Simulation summary

At the revPBE+D3 level, lanthanum orthophosphate in P2$_1$/c, no. 14 shows an a-axis length of 6.518 Å, a lattice constant b of 7.095 Å, a lattice parameter c of 8.306 Å and a β of 126.48 °. When it is measured, a = 6.839, b = 7.075, c = 6.508 Å (monazite, P21/n setting, powder XRD, on the paper's own axes).
According to BEEF-vdW, NaOsO$_3$ in Pnma, no. 62 has an average volume per atom of 11 Å3/atom.
According to r2SCAN+rVV10, rocksalt sodium bromide has a compressional wave velocity v$_p$ of 3.62 km/s, a transverse sound velocity of 2.09 km/s and a Debye temperature θ$_D$ of 232 K. When it is measured, the longitudinal speed of sound is 3.284 km/s (298 K), the transverse speed of sound is 1.89 km/s (at 298 K) and the Debye temperature is 224.6 K (from elastic constants, ultrasonic elastic constants at low temperature).
According to DFT (LDA), fluorite europium difluoride has a net spin moment of 2.3 μ_B/atom.
At the DFT-r2SCAN level, CuMnO2 in C2/m shows a C$_{33}$ of 398 GPa, a C$_{44}$ of 30.0 GPa and a C$_{66}$ of 43.9 GPa.
At the B3LYP level, zinc-blende GaP in F-43m shows an average volume per atom of 21 Å3/atom. As measured, it has a volume of 20.24 Å³/atom (diffraction).
According to BEEF-vdW, Heusler Co$_2$FeGe has an E$_f$ of -0.2 eV/atom. Experimentally, it has a formation enthalpy of -46 kJ/mol, or -0.12 eV per atom (give or take 0.022, at 298 K, by direct synthesis calorimetry).
According to r2SCAN0, scheelite-type SrMoO4 in I41/a has a calculated band gap E$_g$ of 6.5 eV.
According to HSE06 with spin-orbit coupling, α-lithium nitride (on the r2SCAN structure) has a calculated minimum direct band gap of 2.22 eV.
According to r2SCAN+D3, calcium metatantalate in Pnma, no. 62 has an E$_f$ of -3.3 eV/atom.
According to PBE+D3, Heusler Ru$_2$TiSn in Fm$\bar{3}$m, no. 225 has an average volume per atom of 15 Å3/atom.
According to SCAN, A15 trichromium silicide has an E$_f$ of -0.1 eV/atom. Experimentally, Cr3Si (Pm-3n) has a formation enthalpy of -30 kcal/mol (298 K).
According to G0W0@r2SCAN, SrCd$_2$Sb$_2$ in P$\bar{3}$m1, no. 164 (on the r2SCAN+rVV10 structure) has a calculated minimum direct band gap of 0.79 eV.
At the rev-vdW-DF2 level, α-V2O5 in Pmmn shows an average volume per atom of 13 Å3/atom. Experiment gives V2O5 (Pmmn) a volume of 12.80 Å³/atom (292 K, diffraction).
According to DFT (LDA), Ti$_5$Ge$_3$ in P6$_3$/mcm, no. 193 has a spin contribution to the Ti magnetic moment of 0.00 Bohr magnetons.
According to vdW-DF3-opt2, α-cesium chloride in Pm$\bar{3}$m, no. 221 has a bulk modulus B of 20 GPa. In experiments on it, the bulk modulus is 18.2 GPa (CsCl type, 300 K, adiabatic).
At the revPBE level, rock-salt SrO in Fm-3m shows a calculated band gap E$_g$ of 3.4 eV. As measured, it has a band gap of 5.7 eV.
At the DFT-PBE level, potassium chloride shows a C$_{33}$ of 36.5 GPa, a C$_{44}$ of 6.6 GPa and a C$_{66}$ of 6.6 GPa. In experiments on KCl (Fm-3m), the C44 is 6.2 GPa (rock-salt, single crystal, 293 K).
According to r2SCANh, zinc-blende HgSe in F-43m has a bulk modulus B of 52 GPa. Experiment gives HgSe (F-43m) a bulk modulus of 53.8 GPa.
At the G0W0@r2SCAN, plus r2SCAN's shift by spin-orbit coupling level, Nowotny–Juza lithium zinc nitride (on the r2SCAN structure) shows a calculated band gap E$_g$ of 2.0 eV. In the lab, it shows a band gap of 1.91 eV (at an unstated temperature).
According to DFT-HSE06, beta-yttrium trifluoride has an average volume per atom of 12 Å3/atom. Experimentally, it has a volume of 11.95 Å³/atom (diffraction).
At the DFT-PBEsol level, LuCo$_3$ in R$\bar{3}$m, no. 166 shows an E$_f$ of -0.2 eV/atom.
According to HSE06, corrected for spin-orbit coupling, langbeinite-type thallium cadmium sulfate has an E$_f$ of -1.4 eV/atom.
At the rVV10 level, hcp Sc in P63/mmc shows a C$_{33}$ of 105 GPa, a C$_{44}$ of 30.7 GPa and a C$_{66}$ of 32.2 GPa. Experiment gives it a C33 of 106.9 GPa (hcp, single crystal, 298 K), a C44 of 27.5 GPa (single crystal, 300 K) and a C66 of 29.8 GPa (hcp, 300 K).
According to BEEF-vdW, diaspore (aluminum oxide hydroxide) in Pnma, no. 62 has a C$_{33}$ of 220 GPa, a C$_{44}$ of 89.9 GPa and a C$_{66}$ of 113 GPa.
According to DFT-r2SCAN, Na$_2$In$_2$GeS$_6$ in Cc, no. 9 has an a-axis length of 12.154 Å, a lattice constant b of 7.922 Å, a lattice parameter c of 12.405 Å and a β of 108.70 °. In experiments on it, a = 12.165, b = 7.821, c = 12.236 Å (single crystal, 293 K, single-crystal X-ray diffraction, on the paper's own axes).
According to HSEsol, antiferroelectric orthorhombic lead hafnate (remark: of the electrons alone, at long wavelengths) has a RI of 2.29 and a Δn of 0.0365.
According to HSEsol, barium zinc pyrophosphate in P$\bar{1}$, no. 2 has a calculated band gap E$_g$ of 6.5 eV.
At the rev-vdW-DF2 level, Ni$_2$MnGa in Fm$\bar{3}$m, no. 225 shows an average volume per atom of 12 Å3/atom.
At the DFT-r2SCAN level, C14 zirconium dialuminide shows an a-axis length of 5.280 Å and a lattice parameter c of 8.737 Å. Experimentally, it has a = 5.282, c = 8.748 Å (Zn2Mg type).
At the LAK level, CsCl-type HfRh shows an E$_f$ of -0.9 eV/atom. Experimentally, it has a formation enthalpy of -192 kJ/mol (give or take 0.023).
According to r2SCAN+D3, vanadium aluminum carbide MAX phase in P6$_3$/mmc, no. 194 has a compressional wave velocity v$_p$ of 8.75 km/s, a transverse sound velocity of 5.34 km/s and a Debye temperature θ$_D$ of 774 K. As measured, it has a longitudinal speed of sound of 7.989 km/s (polycrystal, ultrasonic speeds of sound), a transverse speed of sound of 4913 m/s, or 4.913 km/s (211 MAX phase) and a Debye temperature of 696 K (polycrystal, from elastic constants, ultrasonic speeds of sound).